Se4 Ti1 Zr1 (space group I-4m2), biaxially strained by +4.5% in the (001) plane / LDA / mean atomic volume: 24.0 A^3/atom [measured: unstrained Se4 Ti1 Zr1 (P2/m): volume = 23.13 Å³/atom (diffraction)]